{"compound": "rocksalt strontium telluride", "space_group": "Fm-3m, cubic", "system": "+1.6% equibiaxial strain in (001)", "method": "DFT (r2SCAN)", "remark": "doubtful", "CBM effective mass [m_e]": 0.37}
{"compound": "zirconium orthosilicate (ZrSiO4)", "space_group": "Pmma, orthorhombic", "experiment": "ZrSiO4 (phase not stated): formation enthalpy = -3.5125 eV/atom (298 K)", "method": "SevenNet-0 (machine-learned potential)", "enthalpy of formation [eV per atom]": -2.94}
{"compound": "GaAl4PAs4", "space_group": "R3m", "method": "DFT (PBEsol)", "hole effective mass mh* harmonically averaged over directions [m_e]": 0.203}
{"compound": "Rh5B4", "space_group": "P63/mmc, hexagonal", "system": "4 GPa", "method": "AM05", "electronic DOS in a window of about ±0.4 eV centered on the Fermi energy [states/eV per atom]": 0.323}
{"compound": "TaScSb2Cl2", "space_group": "P2/m, monoclinic", "method": "PET-MAD-S 1.6 (machine-learned potential)", "remark": "doubtful: it includes the strain energy of another functional's geometry", "enthalpy of formation [eV per atom]": -0.78}
{"compound": "strontium stannate (SrSnO3)", "space_group": "Imma, orthorhombic", "system": "ε_[100] = +2.4%, uniaxial", "method": "DFT (PBE)", "largest O–ligand distance in the first coordination shell [angstrom]": 2.106, "mean lateral strain ε_lat [%]": -0.517}
{"compound": "LiBr", "space_group": "F-43m", "method": "PBE0", "remark": "doubtful: it includes the strain energy of another functional's geometry", "energy relative to the rock-salt phase [meV per atom]": -19.74}
{"compound": "AlTaO4", "space_group": "Cmmm", "system": "+2% biaxial strain in the (100) plane, other dimensions held", "method": "DFT (PBEsol)", "strain-induced change in total energy [meV per atom]": 15.03, "mean biaxial stress (tension positive) [GPa]": 11.01}
{"compound": "double perovskite Ba2MgTeO6", "system": "constrained to the MgPb2TeO6 lattice", "method": "hybrid DFT (HSE06)", "calculated E_gap [eV]": 3.92}
{"compound": "Pt2GeSi", "space_group": "Pmc21", "system": "-1.5% uniaxial strain along [010]", "method": "DFT (LDA)", "electronic DOS in a window of about ±0.4 eV centered on the Fermi energy [states/eV per atom]": 0.247, "strain-induced change in total energy [meV per atom]": 2.175, "uniaxial tensile stress (negative in compression) [GPa]": -2.709}
{"compound": "Bi4Nb3Ta", "space_group": "Pmm2, orthorhombic", "system": "1.5 GPa", "method": "PET-OMAD-S (machine-learned potential)", "volume per atom [A^3/atom]": 22.1}
{"compound": "zirconium titanate (ZrTiO4)", "space_group": "I-4m2, tetragonal", "system": "ε_[110] = -2.4%, uniaxial", "method": "DFT (LDA)", "volume per atom [A^3/atom]": 12.5}
{"compound": "HfNbTi2Si4", "space_group": "Pmmm", "system": "-1% biaxial strain in the (001) plane", "method": "DFT (PBEsol)", "electronic DOS in a window of about ±0.2 eV centered on the Fermi energy [states/eV per atom]": 0.528, "strain-induced change in total energy [meV per atom]": 1.593, "mean biaxial stress (tension positive) [GPa]": -1.722}
{"compound": "Hf2ZrGeSe8", "space_group": "R3m", "method": "DFT (PBEsol)", "volume per atom [A^3/atom]": 21.5}
{"compound": "SnMg2SiN4", "space_group": "I-4, tetragonal", "system": "ε_[100] = -0.75%, uniaxial", "method": "DFT (LDA)", "calculated E_gap [eV]": 2.28}
{"compound": "SnBiSbS4", "system": "sheet", "method": "hybrid DFT (HSE06)", "calculated E_gap [eV]": 0.90}
{"compound": "CuCs2SbBr6", "space_group": "P4/mmm, tetragonal", "method": "WC", "volume per atom [A^3/atom]": 32.8}
{"compound": "Ta2Si", "space_group": "I4/mcm", "system": "+1% biaxial strain in the (001) plane", "method": "DFT (PBEsol)", "volume per atom [A^3/atom]": 16.1}
{"compound": "MgCdZn2O4", "space_group": "P3m1", "system": "-0.5% biaxial strain in the (0001) plane", "method": "DFT (LDA)", "CBM effective mass [m_e]": 0.11}
{"compound": "cubic BaTiO3", "space_group": "Pm-3m", "system": "-0.5% uniaxial strain along [110]", "experiment": "unstrained BaTiO3 (Pm-3m): band gap = 3.41 eV (thermal gap from high-temperature equilibrium conductivity (above 600 C), conductivity minimum vs PO2)", "method": "DFT (r2SCAN)", "calculated E_gap [eV]": 2.16}
{"compound": "CuIn", "space_group": "R-3m", "method": "DFT (LDA)", "volume per atom [A^3/atom]": 16.6}
{"compound": "YTaS2", "space_group": "R-3m", "method": "PET-OMAD-S (machine-learned potential)", "elastic stiffness c11 [GPa]": 141.2, "elastic stiffness c12 [GPa]": 136.7, "elastic stiffness c13 [GPa]": 110.5, "elastic stiffness c33 [GPa]": 162.9, "elastic stiffness c44 [GPa]": 90.87}
{"compound": "yttrium oxytelluride (Y2O2Te)", "space_group": "I4/mmm, tetragonal", "system": "+1% equibiaxial strain in (001)", "method": "CHGNet 0.3.0+D3(BJ) (machine-learned potential)", "strain-induced change in total energy [meV per atom]": 1.884, "mean biaxial stress (tension positive) [GPa]": 1.654}
{"compound": "cinnabar (HgS)", "space_group": "P3221", "system": "-2% biaxial strain in the (0001) plane", "method": "revPBE+D3(BJ)", "hole effective mass mh* harmonically averaged over directions [m_e]": 1.478, "strain-induced change in total energy [meV per atom]": 2.716, "mean biaxial stress (tension positive) [GPa]": -1.015}
{"compound": "Ga4NAs3", "space_group": "Cmmm, orthorhombic", "system": "12 GPa", "method": "GFN1-xTB (tight binding)", "remark": "doubtful: it relaxed to a cell whose proportions differ from the given one's by over 8%", "volume per atom [A^3/atom]": 15.3}
{"compound": "BiTaO4", "space_group": "Cmcm, orthorhombic", "experiment": "BiTaO4 (phase not stated): density = 9.149 g/cm³ (from XRD lattice parameters)", "method": "DFT (LDA)", "ρ [g/cm^3]": 9.139, "average distance from each atom to its closest neighbor [angstrom]": 2.022, "lattice parameter along the a axis [angstrom]": 3.900, "unit-cell parameter b [angstrom]": 15.21, "unit-cell edge length c [angstrom]": 5.563, "average distance from the Ta site to its 6 nearest neighbors [angstrom]": 1.975}
{"compound": "tetragonal zirconium oxysulfide", "space_group": "P4/nmm, tetragonal", "experiment": "ZrOS (P213): volume = 15.40 Å³/atom (diffraction)", "method": "DFT (PBE)", "volume per atom [A^3/atom]": 13.9}
{"compound": "ZnSiN2", "space_group": "R3m", "system": "-1.2% biaxial strain in the (0001) plane", "method": "PET-OMat-S+D3(BJ) (machine-learned potential)", "remark": "without LO-TO splitting", "top zone-centre optical mode [cm^-1]": 1023}
{"compound": "scandium dodecaboride (ScB12)", "space_group": "Fm-3m, cubic", "experiment": "volume = 7.80 Å³/atom (diffraction)", "method": "PET-MAD-S 1.6 (machine-learned potential)", "volume per atom [A^3/atom]": 7.8}
{"compound": "PbSi5N8", "space_group": "R-3m, rhombohedral", "method": "PBE0@PBE", "calculated E_gap [eV]": 2.88}
{"compound": "CdMgSiGeO6", "space_group": "R3, rhombohedral", "system": "+1.5% equibiaxial strain in (0001)", "method": "HSE06@PBE", "calculated E_gap [eV]": 4.20}
{"compound": "Cd6S3Se2Te", "space_group": "P3m1", "method": "TASK", "calculated Eg (direct) [eV]": 1.139}